Computed values

When ordered Ba0.5Sr0.5TiO3 [No. 123] (uniaxially strained by -0.5% along [001]) is calculated with r2SCAN+D3(BJ), the calculated energy gap is 2.23 eV. As measured, Ba0.5Sr0.5TiO3 (alloy, Pm-3m) has an optical gap of 3.05 eV (film, spin-coated at 5500 rpm on Si, annealed at 850 C, Tauc plot from reflectance).
We ran r2SCAN on vacancy-ordered double perovskite Rb2SnCl6 and found that its lowest zone-centre optic mode frequency (negative when imaginary) is 32.05 1/cm.
When ScVS2Se2 [No. 156] is calculated with LDA, the calculated energy gap is 0.00 eV.
We ran r2SCAN on cinnabar HgTe and found that its a-axis lattice constant is 4.675 Å, its unit cell dimension c is 10.39 Å, its mass per unit volume is 8.316 g/cc, its mean distance to the closest neighbouring atom is 2.716 Å, its shortest Hg–neighbor distance in the first coordination shell is 2.716 Å and its longest Hg–X distance (X = first-shell neighbor) is 2.716 Å. In experiments on HgTe (zincblende, F-43m), the density is 8.12 g/cm³ (300 K).
When KBiO2 [R-3m] (at 2.5 GPa) is calculated with r2SCAN+D3(BJ), the conduction-band effective mass is 0.36 mₑ.
We ran rev-vdW-DF2 on Ge2Ga2Te5 [No. 164] (+2% (0001) biaxial strain, out-of-plane dimension fixed) (remark: doubtful) and found that its near-Fermi-level density of states (DOS, window half-width ≈ 0.2 eV) is 0.372 states/eV per atom and its E_strained − E_unstrained is 6.195 meV atom⁻¹.
We ran PBEsol on Y3AlN4 [No. 65] (ordered Imma structure) and found that its mass per unit volume is 5.577 g/cc, its mean distance to the closest neighbouring atom is 2.302 Å, its a-axis lattice constant is 6.597 Å, its unit-cell parameter b is 9.529 Å and its unit cell dimension c is 3.313 Å.
When Cs2SnI6 [Fm-3m] (-2% biaxial strain in the (001) plane) is calculated with r2SCAN, the cell volume per atom is 45.2 Å³/atom. Experimentally, unstrained Cs2SnI6 (Fm-3m) has a volume of 43.67 Å³/atom (293 K, diffraction).
When WC-type NbN (pressure: 9 GPa) is calculated with PBEsol, the near-Fermi-level density of states (DOS, window half-width ≈ 0.2 eV) is 0.119 states/eV per atom, the isotropically averaged Drude plasma energy is 1.787 eV, the ρ0λ averaged over transport directions is 52.02 10⁻¹⁶ Ω m², the ρλ perpendicular to the c-axis is 46.66 10⁻¹⁶ Ω m² and the ρ0λ along c is 67.52 10⁻¹⁶ Ω m². Experiment gives NbN (Fm-3m) a plasma energy of 10.6 eV (film, ellipsometry).
When Lu4IrAuAg2 [No. 166] is calculated with revPBE, the cell volume per atom is 21.7 Å³/atom.
When ordered Cd0.5Hg0.5O [No. 123] (+1.5% biaxial strain parallel to (001)) is calculated with PBE, the strain perpendicular to the (001) plane is -1.965 %.
When ordered PbS0.25Se0.25Te0.5 [No. 25] (-1.6% biaxial strain parallel to (001)) is calculated with r2SCAN (remark: doubtful), the mh* (harmonic average over directions) is 0.126 mₑ.